CsCuO2 in Cmcm, +1.5% biaxial strain in the (001) plane, other dimensions held | PBEsol (remark: without LO-TO splitting) | maximum zone-center phonon frequency (no LO-TO splitting) 653 cm^-1
wurtzite ZnTe in P63mc, +2.4% biaxial strain in the (0001) plane | PBE (remark: without LO-TO splitting) | maximum zone-center phonon frequency (no LO-TO splitting) 164 cm^-1 [measured: unstrained ZnTe (zinc blende, F-43m): highest zone-centre phonon = 177 cm⁻¹ (single crystal, 300 K, off-resonance Raman)]
hcp lithium metal in No. 194, [11-20]–[1-100] shear strain: +3.6% | RPBE (remark: without LO-TO splitting) | maximum zone-center phonon frequency (no LO-TO splitting) 323 cm^-1
Li3Bi in P63/mmc | PBEsol (remark: without LO-TO splitting) | maximum zone-center phonon frequency (no LO-TO splitting) 405 cm^-1